Computed values

- hexagonal LuAl3C3 (space group P63/mmc): DFT-r2SCAN average volume per atom 12.1 Å³ per atom
- Ca4Zr4Ge7BO28 (space group P1): DFT-r2SCAN average volume per atom 13.2 Å³ per atom
- monoclinic Sr23BeHf4O32 (space group Cm): r2SCAN0 average volume per atom 17.1 Å³ per atom
- hexagonal YbIn2 (space group P63/mmc): r2SCAN+rVV10 average volume per atom 25.6 Å³ per atom
- trigonal Lu2CoGa3 (space group P-3m1): r2SCAN+rVV10 average volume per atom 17.8 Å³ per atom; vs experiment: Lu2CoGa3 (P63/mmc): volume 18.46 Å³/atom (diffraction)
- hexagonal GdNi3AlB (space group P6/mmm): DFT-r2SCAN average volume per atom 13.0 Å³ per atom
- hexagonal LiAuAl (space group P-6m2): DFT-r2SCAN average volume per atom 16.4 Å³ per atom
- T2-MgAl2C2: r2SCAN+rVV10 average volume per atom 11.3 Å³ per atom; vs experiment: volume 11.49 Å³/atom (298 K, diffraction)
- orthorhombic ScPd2Si (space group Pnma): DFT-r2SCAN average volume per atom 16.0 Å³ per atom
- BiAl7C32N16H32Br24 (space group C2): r2SCAN+D4 average volume per atom 15.8 Å³ per atom
- shandite-type Ni3Sn2S2: DFT-r2SCAN average volume per atom 16.3 Å³ per atom; vs experiment: volume 16.19 Å³/atom (diffraction)
- tetragonal Mg2WPt9 (space group P4/mmm): DFT-r2SCAN average volume per atom 15.2 Å³ per atom
- AgHgVO4 (space group C2): DFT-r2SCAN average volume per atom 14.2 Å³ per atom; vs experiment: volume 14.04 Å³/atom (293 K, diffraction)
- monoclinic Ag2MgGeSe2S2 (space group C2): DFT-r2SCAN average volume per atom 24.0 Å³ per atom
- tetragonal NbTe4 (space group P4/ncc): r2SCAN+rVV10 average volume per atom 29.7 Å³ per atom; vs experiment: NbTe4 (P4/mcc): volume 28.88 Å³/atom (diffraction)
- trigonal ordered HgTe0.8S0.2 (space group P3m1): r2SCAN+rVV10 average volume per atom 32.9 Å³ per atom
- hexagonal Ni2Mo3O8 (space group P63mc): r2SCAN+U average volume per atom 10.9 Å³ per atom
- hexagonal Ti4InN (space group P63/mmc): DFT-r2SCAN average volume per atom 15.8 Å³ per atom
- monoclinic Cr5Te4Se4 (space group C2/m): DFT-r2SCAN average volume per atom 23.4 Å³ per atom
- hexagonal Dy5Ge3C (space group P63/mcm): DFT-r2SCAN average volume per atom 22.3 Å³ per atom
- monoclinic Ta2PdSe4S2 (space group C2/m): r2SCAN+rVV10 average volume per atom 21.2 Å³ per atom
- Ag16Ga8Al8OSe31 (space group P1): HSEsol average volume per atom 23.8 Å³ per atom
- orthorhombic NiSeO3 (space group Pnma): r2SCAN+U average volume per atom 11.0 Å³ per atom
- Li3BN2 (space group P21/c): DFT-HSE06 average volume per atom 9.2 Å³ per atom; vs experiment: Li3BN2 (P42/mnm): volume 9.45 Å³/atom (diffraction)